DFT results

In experiments on BaFBr (P4/nmm), the volume is 25.20 Å³/atom (diffraction). Within MACE-MPA-0 (machine-learned potential), PbFCl-type BaFBr is found to have a volume of 26.6 Å³ per atom.
MoWSe2S2 (space group P-6m2, hexagonal) (2 + 2 superlattice) was studied in rVV10, where its bulk modulus equals 55 GPa.
When Ag (Fm-3m) is measured, the volume is 16.87 Å³/atom (diffraction). Ag (space group Fm-3m) was studied in PW91, where its volume equals 17.8 Å³ per atom.
NiNbZrHfSi4 (space group P1, triclinic) (2 + 2 superlattice) was studied in DFT-PBE, where its volume equals 15.8 Å³ per atom.